Computed values

RbAgTiF6 in P312 was studied in PBEsol (remark: doubtful: two programs disagree under PBEsol), where its optical anisotropy Δn (n_e − n_o) equals -0.123.
AuZn5 in P-62m ((0001)-plane biaxial strain: -0.5%) was studied in MACE-MPA-0 (machine-learned potential), where its average volume per atom equals 15.1 Å^3/atom.
FeAl in Imma (at 4 GPa) was studied in PBEsol, where its average volume per atom equals 11.4 Å^3/atom. In experiments on FeAl (Pm-3m) at ambient pressure, the volume is 12.32 Å³/atom (diffraction).
Within r²SCAN, VWP2 in Imm2 is found to have an enthalpy of formation of -0.68 eV atom⁻¹.
Within HSE12s, ZrVSb in I4/mmm is found to have a computed bandgap of 0.00 eV.
LaBN2 in R-3m was studied in PBEsol, where its minimum optical phonon frequency ω_min at the Γ point (imaginary modes negative) equals 204.5 cm-1, its average lattice thermal conductivity at room temperature equals 16.59 W m-1 K-1, its κ_lat ⊥ c at room temperature equals 15.81 W m-1 K-1, its average κ_L at room temperature (isotopically pure) equals 16.64 W m-1 K-1, its average electronic part of the relative permittivity equals 4.887 and its long-wavelength index of refraction (isotropic average) equals 2.211.
MnS2 in R-3m ((0001)-plane biaxial strain: +2.4%) was studied in r²SCAN, where its net spin moment equals 1.00 μB/atom.
Within r2SCAN+D4, rock salt CaO in Fm-3m (applied [110]–[001] shear of +3.6%) (remark: without LO-TO splitting) is found to have a highest phonon wavenumber at q = 0 (without LO–TO splitting) of 289 cm-1. When unstrained CaO (Fm-3m) is measured, the highest zone-centre phonon is 311 cm⁻¹.
GaAlPSb in I2_12_12_1 was studied in r²SCAN, where its average volume per atom equals 24.5 Å^3/atom.
Y3Zn2CdIn6 in C2/m (uniaxial strain ∥ [010]: +2%, transverse dimensions constant) was studied in PBEsol, where its density of states N(E) averaged over approximately E_F ± 0.4 eV equals 0.370 states/eV per atom, its ΔE vs. the undeformed cell equals 3.260 meV atom⁻¹ and its uniaxial stress (+ tensile, − compressive) equals 2.319 GPa.
Within HSEsol, BaCaMgTe3 in Cmcm ((100)-plane biaxial strain: -1.5%) is found to have a computed bandgap of 2.09 eV.
Nb3WS8 in C2/m was studied in rVV10, where its density of states N(E) averaged over approximately E_F ± 0.4 eV equals 0.539 states/eV per atom, its G_VRH equals 31.03 GPa, its E_Hill equals 76.90 GPa, its maximum zone-centre vibrational frequency of the computational cell equals 380.6 cm-1 and its VRH Poisson's ratio equals 0.239.